Simulation summary

With r2SCAN+rVV10, we obtain for Rb2NiS2 (space group Immm) a mass per unit volume of 4.01 g/cc, an energy relative to the most stable decomposition products of 3 meV atom⁻¹ and an E_coh per atom of 3.56 eV/atom.

With LDA, we obtain for magnesium hafnium oxide (MgHfO3) (space group R3c, rhombohedral) a net magnetic moment μ of 0.00 μB/atom.

Calculations on cesium barium osmium phosphide (CsBaOs4P4) (space group P4/mmm, tetragonal) with r2SCAN yield a mass per unit volume of 8.91 g/cc, an energy relative to the most stable decomposition products of -10 meV atom⁻¹, an E_coh per atom of 5.52 eV/atom and an electronic density of states at the Fermi level N(EF) of 0.41 per eV per atom.

With HSE06, we obtain for ZnGaBS4 (space group I-4, tetragonal) a calculated Eg (direct) of 3.75 eV, a mass per unit volume of 3.60 g/cc and an energy relative to the most stable decomposition products of 44 meV atom⁻¹.

Calculations on cadmium indium selenide (CdIn2Se4) (space group I-42m, tetragonal) with r2SCAN yield a me* of 0.16 m₀. When CdIn2Se4 (phase not stated) is measured, the electron mass is 0.15 m_e (approximate, thermoelectric power).

Calculations on intermetallic LiYTl2 (space group Fm-3m, cubic) with r2SCAN yield a cell volume per atom of 24.3 A^3/atom.

Calculations on intermetallic HfTi4Ru3 (space group Im-3m, cubic) with r2SCAN (remark: the magnetic order is undecided) yield a net magnetic moment μ of 0.16 μB/atom.

Calculations on Li2ZnSiO4 (space group Pc, monoclinic) with the Bethe-Salpeter equation (on r2SCAN's bands) yield a Bethe-Salpeter binding energy Eb of the first singlet exciton of 0.744 eV, a first bright exciton energy above S1 of 114 meV, an energy of the first non-dark singlet exciton relative to the lowest singlet of 114 meV, a first bright exciton's total oscillator strength of 0.21 per nm³, an oscillator strength f of the lowest-energy bright exciton, maximized over light polarization of 0.6 per nm³ and an exciton singlet–triplet splitting of 245.1 meV.

With r2SCAN, we obtain for intermetallic MgIr3Al2 (space group Cmmm, orthorhombic) a cell volume per atom of 13.7 A^3/atom.

With Boltzmann equation in PET-MAD, on a structure that the potential relaxed and DFT didn't, we obtain for NaLiSO4 (space group R-3, rhombohedral) (temperature: 300) a mean relative phonon linewidth at 300 K (BTE, machine-learning potential) of 8.7 %.

Calculations on rubidium hafnium fluoride (Rb2HfF6) (space group P-3m1, trigonal) with HSE06 yield a calculated energy gap of 9.29 eV.

With HSE06, we obtain for BeCN2 (space group Pc, monoclinic) a calculated energy gap of 3.08 eV.

With r2SCAN+rVV10, we obtain for NaH2F2(BF4) (space group C2, monoclinic) a mass per unit volume of 2.10 g/cc, an energy relative to the most stable decomposition products of 43 meV atom⁻¹ and an E_coh per atom of 4.29 eV/atom.

With r2SCAN, we obtain for intermetallic Lu3Y7In6 (space group P-62m, hexagonal) a net transport spin polarization along the majority-spin direction of -19 %, a smallest principal plasma frequency of 1.50 eV, a highest Drude plasma frequency along any direction of 1.56 eV, a bulk resistivity times mean free path, ρ0λ of 36.0 10⁻¹⁶ Ω m², a minimum ρλ over the transport axes of 35.6 10⁻¹⁶ Ω m² and a ρ0λ along the worst transport axis of 36.8 10⁻¹⁶ Ω m².

With r2SCAN, we obtain for NbWO5(OH) (space group P1, triclinic) a cell volume per atom of 12.6 A^3/atom.

Calculations on lithium niobium oxide (LiNbO2) (space group P63/mmc, hexagonal) with r2SCAN+rVV10 with independent particles and HSE06's gap, where absorption reaches 1 per μm yield a photon energy at which the absorption coefficient reaches 1 μm⁻¹ of 2.41 eV.

With r2SCAN, we obtain for CrB-type HfAl (space group Cmcm) a cell volume per atom of 18.8 A^3/atom.

Calculations on tantalum cobalt silicide (Ta2Co3Si) (space group P63/mmc, hexagonal) with r2SCAN+rVV10 yield an E_f of -0.41 eV/atom.

With optB86b-vdW, we obtain for SbSBr (space group Pnma) a net magnetic moment μ of 0.00 μB/atom.

With r2SCAN, for the best-conducting or the mean polarisation, we obtain for intermetallic LiPt2Zn (space group Fm-3m, cubic) a first plasmon energy Ep (best-conducting or mean polarisation) of 17.66 eV.

With HSE06, we obtain for Bi2CdHfO6 (space group R3) a cell volume per atom of 15.0 A^3/atom.

With r2SCAN, we obtain for K3(CO3)F (space group R3m, rhombohedral) a mass per unit volume of 2.53 g/cc, an energy relative to the most stable decomposition products of 30 meV atom⁻¹ and an E_coh per atom of 4.58 eV/atom.

With r2SCAN with independent particles and G0W0's gap, at long wavelengths, we obtain for As8O11 (space group P1, triclinic) an independent-particle birefringence Δn in the long-wavelength limit of 0.124 and a long-wavelength refractive index (IPA) of 1.94.

Calculations on (NO2)BrF6 (space group C2/m, monoclinic) with HSE06 yield a calculated energy gap of 4.01 eV.

Calculations on lithium rhodium sulfide (LiRhS2) (space group P-3m1, trigonal) with r2SCAN yield a mass per unit volume of 4.58 g/cc and an energy relative to the most stable decomposition products of -13 meV atom⁻¹.

Calculations on Y5Pt4 (space group Pnma) with r2SCAN yield an E_f of -1.23 eV/atom.

Calculations on HfGe2Te5 (space group Cmcm) with r2SCAN+rVV10 yield a me* of 0.68 m₀.

Calculations on potassium gold sulfide (KAu3S2) (space group P-3m1, trigonal) with r2SCAN+rVV10 yield an electron density-of-states effective mass of 0.71 m₀, a minimum directional electron effective mass of 0.33 m₀, a maximum directional electron effective mass of 1.05 m₀, an interband spacing to the next-higher band at the electron band edge of 1.45 eV, a valence-band DOS effective mass of 0.93 m₀ and a hole effective mass in the lightest direction of 0.36 m₀.

With LDA, we obtain for MoRe3Al2B4 (space group Amm2) a 58.4 nm reflectivity calculated with time-dependent DFT of 40.6 %, a 30.4 nm reflectivity calculated with time-dependent DFT of 0.63 %, an inverse absorption coefficient α⁻¹ at 58.4 nm from time-dependent density functional theory of 6.3 nm and an inverse absorption coefficient α⁻¹ at 30.4 nm from time-dependent density functional theory of 27.8 nm.

Calculations on LiCdVO4 (space group Pc) with TASK yield a calculated Eg,dir^TASK − Eg,fund^TASK of 0.07 eV.

With HSE06, we obtain for silver indium sulfide (AgInS2) (space group R-3m, rhombohedral) a cell volume per atom of 20.1 A^3/atom. Experiment gives it a volume of 19.76 Å³/atom (diffraction).

With r2SCAN+D4, we obtain for NSF3 (space group P63mc, hexagonal) an E_f of -0.92 eV/atom.